Computed values

We ran PBEsol on sodium osmium bromide (NaOsBr6) (R-3m) (at 1 GPa) and found that its mean atomic volume is 31.3 Å3/atom.

We ran PBEsol on Ag2Nb2SeS5 (Cm) (at 3 GPa) and found that its mean atomic volume is 18.0 Å3/atom.

We ran HSE06 on Ca4MgTe5 (R-3m) (at 6 GPa) and found that its mean atomic volume is 27.8 Å3/atom.

We ran PBEsol on cadmium zinc oxide (CdZn3O4) (P-4m2) (-1.5% biaxial strain in the (001) plane) and found that its mean atomic volume is 12.7 Å3/atom.

When Cu3CS4 (I-42m) (-0.5% uniaxial strain along [001]) is calculated with r²SCAN, the mean atomic volume is 15.3 Å3/atom.

We ran PBEsol on Sc2GeO5 (C2/c) (+2% uniaxial strain along [010]) and found that its mean atomic volume is 12.7 Å3/atom. Measurements on unstrained Sc2GeO5 (C2/c) find a volume of 12.69 Å³/atom (diffraction).

We ran LDA on NaBiS2 (P4/mmm) and found that its mean atomic volume is 22.0 Å3/atom.

When Lu2ZnNi2 intermetallic (Immm) is calculated with PBEsol, the mean atomic volume is 16.8 Å3/atom.

We ran PBEsol on Co4CuAl3 intermetallic (Pmmm) (at 1.5 GPa) and found that its mean atomic volume is 11.0 Å3/atom.

When AlRhCu2Ni2 intermetallic (Imm2) is calculated with PET-OMat-S (machine-learned potential), the mean atomic volume is 12.4 Å3/atom.

When Sr2IrPt (R3m) is calculated with PBEsol, the mean atomic volume is 32.7 Å3/atom.

When H3Se2 (P1) (at 2 GPa) is calculated with LDA, the mean atomic volume is 13.0 Å3/atom.

We ran r²SCAN on HgZn4S2Te3 (Cm) and found that its mean atomic volume is 25.9 Å3/atom.

When Zr2Al3 intermetallic (Fdd2) is calculated with LAK, the mean atomic volume is 19.0 Å3/atom.

When Rb3AgNa2Li2Te4 (Fmm2) is calculated with r²SCAN, the mean atomic volume is 33.6 Å3/atom.

When Cs2MnF6 (P-3m1) is calculated with SevenNet-0 (machine-learned potential), the mean atomic volume is 19.5 Å3/atom.